DFT results

Compound & Symmetry & System & Method & Remark & Result & experiment \\
\hline
Ag$_{2}$HgGeTe$_{2}$Se$_{2}$ & No. 5 & Na in an interstitial position (Na$_{i}$) & the study of a defect (r2SCAN+rVV10, against HSE06's band edges) & - & ΔH$_{f}$ of the defect at E$_{F}$ = E$_{VBM}$ + E$_{g}$/2 in its most favorable growth limit 0.74 eV; ΔE$_{f}$ of the interstitial (E$_{F}$ at mid-gap, μ of the pure element) -1.35 eV & - \\
Pd-Cu-Ga compound Pd$_{3}$CuGa & No. 65 & - & r²SCAN & - & crystal density 10.71 g/cm3; E$_{compound}$ − E$_{competing}$ phases 52 meV/atom; crystal binding energy relative to isolated atoms 4.21 eV/atom; DOS at E$_{F}$ 0.30 per eV per atom & - \\
VCu2 & I4/mmm & - & r²SCAN & - & modulus of rigidity (G) 58 GPa; Young's modulus 154 GPa & - \\
Cu$_{2}$BeSiTe$_{4}$ & No. 82 & - & r2SCAN+rVV10 & - & enthalpy of formation -0.19 eV/atom & - \\
BiAsSe$_{3}$ & No. 160 & - & r2SCAN+rVV10 & - & crystal density 6.65 g/cm3; E$_{compound}$ − E$_{competing}$ phases 52 meV/atom; crystal binding energy relative to isolated atoms 2.96 eV/atom & - \\
Cu$_{3}$Ta$_{14}$S$_{24}$ (copper tantalum sulfide) & No. 1 & - & r2SCAN+rVV10 & - & crystal density 7.98 g/cm3; E$_{compound}$ − E$_{competing}$ phases -5 meV/atom; crystal binding energy relative to isolated atoms 6.13 eV/atom; DOS at E$_{F}$ 0.23 per eV per atom & - \\
Mg7TiV8O16 & P-1 & - & HSE06 & - & crystal density 4.73 g/cm3; E$_{compound}$ − E$_{competing}$ phases 22 meV/atom & - \\
ordered Mg$_{0.5}$Zn$_{0.5}$S & No. 115 & neutral vacant Mg site (Va$_{Mg}$) & r2SCAN+rVV10 & - & vacancy-induced change in total magnetic moment 0.00 μ_B & - \\
ordered Hg$_{0.2}$Cd$_{0.8}$Te & No. 160 & - & r2SCAN+rVV10 & - & enthalpy of formation -0.44 eV/atom & - \\
PrLuO3 & Pnma & - & HSE06 & without spin-orbit coupling & minimum vertical separation between the two lowest conduction bands near the CBM (HSE06, up to 5 eV) 0.00 eV & - \\
Ba-Pd-Cu compound Ba$_{4}$Pd$_{3}$Cu & No. 25 & - & r2SCAN+rVV10 & - & bulk modulus 32 GPa & - \\
TlTi$_{4}$S$_{8}$ (thallium titanium sulfide) & No. 166 & - & r²SCAN & - & cell volume per atom 24.4 Å^3/atom & - \\
Lu$_{3}$Ga$_{5}$O$_{12}$ garnet & - & start: r²SCAN & G0W0 from r2SCAN & - & smallest direct quasiparticle gap from G0W0 on top of r2SCAN 5.89 eV; direct QP gap minus fundamental QP gap (G_0W_0 from r2SCAN) 0.00 eV & optical gap 5.53 eV (295 K, absorption onset) \\
Gd(CN2)F & Cmcm & - & r²SCAN & - & enthalpy of formation -1.82 eV/atom & - \\
KPrMo$_{2}$O$_{8}$ (potassium praseodymium molybdenum oxide) & No. 82 & - & r²SCAN & 4f moments left out & magnetization M 0.00 Bohr magnetons per atom & - \\
YGa$_{3}$N$_{4}$ (yttrium gallium nitride) & No. 8 & - & r2SCAN+rVV10 & - & enthalpy of formation -0.81 eV/atom & - \\